Simulation summary

hexagonal BaAlSi (space group P-6m2), (11-20) surface, slab thickness = 10.7 Å by r2SCAN meta-GGA => calculated band gap 0.00 eV
YSc2N3 (space group P-3m1), (10-10) surface, 5.6 Å film by AM05 => calculated band gap 0.00 eV
tetragonal ordered In0.2Ga0.8P (space group I-4) by HSE06+D3(BJ) => calculated band gap 2.35 eV
trigonal PbBr2 (space group P3m1), two-dimensional crystal, N = 2 layers by rVV10 => calculated band gap 2.42 eV; vs experiment: bulk PbBr2 (Pnma): band gap 4.1 eV (8 K, two-photon excitation spectroscopy)
Mn3Ir, (0001) slab, thickness t ≈ 8 Å by PW91 => calculated band gap 0.00 eV
monoclinic Mg2SnBr6 (space group C2/m), two-dimensional crystal, number of layers: 1 by PBE+D3(BJ) => calculated band gap 2.90 eV
PtCu2 (space group P21/m), (100) surface, 8.9 Å film by DFT-LDA => calculated band gap 0.00 eV
bismuthinite (Bi2S3) (space group Pnma) by GGA-PBE => calculated band gap 1.30 eV; vs experiment: band gap 1.3 eV (orthorhombic)
galena (PbS) (space group Fm-3m), (001) surface, slab thickness = 17.7 Å by WC => calculated band gap 0.96 eV; vs experiment: bulk PbS (Fm-3m): band gap 0.41 eV (powder, diffuse reflectance)
natrite (Na2CO3) by PBE+D4 => calculated band gap 4.01 eV
scheelite-type YAsO4 (space group I41/a), (001) surface, 11.1 Å film by GGA-PBEsol => calculated band gap 3.68 eV
ordered Mg0.5Zn0.5Br0.5Cl1.5, two-dimensional crystal by GLLB-SC => calculated band gap 6.41 eV
GeO, two-dimensional crystal by HSE06 hybrid DFT => calculated band gap 3.66 eV
NiAl5 (space group C2/m), (100) surface, 6.7 Å film by GGA-PBEsol => calculated band gap 0.00 eV
K4Zn3CdO6 (space group P1) by PBE+D3(BJ) => calculated band gap 1.19 eV
AlPS4 (space group I-4), (100) surface, 11.1 Å film by HSEsol => calculated band gap 2.99 eV
Ca2Cu3O5 (space group Immm) by RPBE => calculated band gap 0.00 eV
orthorhombic Ti2CTe2 (space group Fmmm) by HSE06 hybrid DFT => calculated band gap 0.00 eV
ε-MoO3, two-dimensional crystal, N = 2 layers by PBE0@PBE => calculated band gap 3.97 eV; vs experiment: bulk MoO3 (Pnma): optical gap 3.1 eV (commercial sample, approximate, optical absorption edge)
V2Cl (space group C222), (001) surface, 11.5 Å film by GGA-PBE => calculated band gap 0.00 eV
α-quartz GeO2, (0001) surface, slab thickness = 5.6 Å by HSE06@PBE => calculated band gap 3.98 eV; vs experiment: bulk GeO2 (hexagonal, quartz type, P3121): band gap 6.6 eV
orthorhombic ordered W0.5Mo0.5Se2 (space group Pmma), two-dimensional crystal, N = 3 layers by HSE06@PBE => calculated band gap 1.44 eV; vs experiment: W0.5Mo0.5Se2 (monolayer, P63/mmc): optical gap 1.57 eV (monolayer, 300 K, photoluminescence)
cuprite (Cu2O), (111) surface, slab thickness = 7.5 Å by HSE06 hybrid DFT => calculated band gap 1.90 eV; vs experiment: bulk Cu2O (Pn-3m): band gap 2.17 eV (0 K, direct)
orthorhombic FeTeSe (space group Pmn2_1) by HSEsol => calculated band gap 1.35 eV